DFT results

a learned potential, on a structure that the potential relaxed and DFT didn't gives HgLa2 in I4/mmm a volume of the MLFF-optimized structure without DFT optimization of 31.55 A^3/atom, a formation energy from a machine-learning potential on its own relaxed structure without DFT relaxation of -0.388 eV per atom and a ML-potential decomposition energy (negative if stable, structure relaxed by the potential and not by DFT) of 35 meV/atom.
a learned potential, on a structure that the potential relaxed and DFT didn't predicts that Zn2Si2BN5 in P2_1 has a volume of the MLFF-optimized structure without DFT optimization of 9.22 A^3/atom, a formation energy from a machine-learning potential on its own relaxed structure without DFT relaxation of -0.900 eV per atom and a ML-potential decomposition energy (negative if stable, structure relaxed by the potential and not by DFT) of 137 meV/atom.
a learned potential, on a structure that the potential relaxed and DFT didn't predicts that Zn2BeB2N4 in C222 has a volume of the MLFF-optimized structure without DFT optimization of 12.62 A^3/atom, a formation energy from a machine-learning potential on its own relaxed structure without DFT relaxation of -0.600 eV per atom and a ML-potential decomposition energy (negative if stable, structure relaxed by the potential and not by DFT) of 228 meV/atom.
a learned potential, on a structure that the potential relaxed and DFT didn't gives Be5CP2 in P3m1 a volume of the MLFF-optimized structure without DFT optimization of 10.52 A^3/atom, a formation energy from a machine-learning potential on its own relaxed structure without DFT relaxation of -0.169 eV per atom and a ML-potential decomposition energy (negative if stable, structure relaxed by the potential and not by DFT) of 183 meV/atom.
a learned potential, on a structure that the potential relaxed and DFT didn't predicts that MoBe2SrN4 in P31c has a volume of the MLFF-optimized structure without DFT optimization of 13.09 A^3/atom, a formation energy from a machine-learning potential on its own relaxed structure without DFT relaxation of -0.841 eV per atom and a ML-potential decomposition energy (negative if stable, structure relaxed by the potential and not by DFT) of 82 meV/atom.
a learned potential, on a structure that the potential relaxed and DFT didn't gives Mo4CeO13 in Cmmm a volume of the MLFF-optimized structure without DFT optimization of 12.16 A^3/atom, a formation energy from a machine-learning potential on its own relaxed structure without DFT relaxation of -2.240 eV per atom and a ML-potential decomposition energy (negative if stable, structure relaxed by the potential and not by DFT) of 51 meV/atom.
a learned potential, on a structure that the potential relaxed and DFT didn't predicts that HgY2 in P-62m has a volume of the MLFF-optimized structure without DFT optimization of 27.41 A^3/atom, a formation energy from a machine-learning potential on its own relaxed structure without DFT relaxation of -0.409 eV per atom and a ML-potential decomposition energy (negative if stable, structure relaxed by the potential and not by DFT) of 106 meV/atom.
a learned potential, on a structure that the potential relaxed and DFT didn't predicts that Ni4ZrB2 in P4_2/mnm has a volume of the MLFF-optimized structure without DFT optimization of 10.38 A^3/atom, a formation energy from a machine-learning potential on its own relaxed structure without DFT relaxation of -0.470 eV per atom and a ML-potential decomposition energy (negative if stable, structure relaxed by the potential and not by DFT) of 70 meV/atom.
a learned potential, on a structure that the potential relaxed and DFT didn't gives NbNaN2 in P6_3/mmc a volume of the MLFF-optimized structure without DFT optimization of 11.83 A^3/atom, a formation energy from a machine-learning potential on its own relaxed structure without DFT relaxation of -0.822 eV per atom and a ML-potential decomposition energy (negative if stable, structure relaxed by the potential and not by DFT) of 11 meV/atom.
a learned potential, on a structure that the potential relaxed and DFT didn't predicts that Li3P7 (trilithium heptaphosphide) in Pnma has a volume of the MLFF-optimized structure without DFT optimization of 20.15 A^3/atom, a formation energy from a machine-learning potential on its own relaxed structure without DFT relaxation of -0.377 eV per atom and a ML-potential decomposition energy (negative if stable, structure relaxed by the potential and not by DFT) of 43 meV/atom.
a learned potential, on a structure that the potential relaxed and DFT didn't predicts that Mo4Ni3O16 in P2 has a volume of the MLFF-optimized structure without DFT optimization of 10.77 A^3/atom, a formation energy from a machine-learning potential on its own relaxed structure without DFT relaxation of -1.657 eV per atom and a ML-potential decomposition energy (negative if stable, structure relaxed by the potential and not by DFT) of 88 meV/atom.
a learned potential, on a structure that the potential relaxed and DFT didn't predicts that Fe3LiF8 in P-31m has a volume of the MLFF-optimized structure without DFT optimization of 11.39 A^3/atom, a formation energy from a machine-learning potential on its own relaxed structure without DFT relaxation of -2.602 eV per atom and a ML-potential decomposition energy (negative if stable, structure relaxed by the potential and not by DFT) of 65 meV/atom.
a learned potential, on a structure that the potential relaxed and DFT didn't predicts that MgH8SO8 in P1 has a volume of the MLFF-optimized structure without DFT optimization of 8.77 A^3/atom, a formation energy from a machine-learning potential on its own relaxed structure without DFT relaxation of -1.502 eV per atom and a ML-potential decomposition energy (negative if stable, structure relaxed by the potential and not by DFT) of 18 meV/atom. In experiments on MgH8SO8 (P21/c), the volume is 8.84 Å³/atom (diffraction). In experiments on MgH8SO8 (P21/c), the formation enthalpy is -596.7 kcal/mol (298 K).
a learned potential, on a structure that the potential relaxed and DFT didn't gives CeLa2O5 in Pbam a volume of the MLFF-optimized structure without DFT optimization of 14.35 A^3/atom, a formation energy from a machine-learning potential on its own relaxed structure without DFT relaxation of -3.756 eV per atom and a ML-potential decomposition energy (negative if stable, structure relaxed by the potential and not by DFT) of 19 meV/atom.
a learned potential, on a structure that the potential relaxed and DFT didn't gives Na2Si7N10 in Cm a volume of the MLFF-optimized structure without DFT optimization of 10.52 A^3/atom, a formation energy from a machine-learning potential on its own relaxed structure without DFT relaxation of -1.031 eV per atom and a ML-potential decomposition energy (negative if stable, structure relaxed by the potential and not by DFT) of 175 meV/atom.
a learned potential, on a structure that the potential relaxed and DFT didn't predicts that K3FeF5 in P63/mcm has a volume of the MLFF-optimized structure without DFT optimization of 15.39 A^3/atom, a formation energy from a machine-learning potential on its own relaxed structure without DFT relaxation of -2.748 eV per atom and a ML-potential decomposition energy (negative if stable, structure relaxed by the potential and not by DFT) of 101 meV/atom.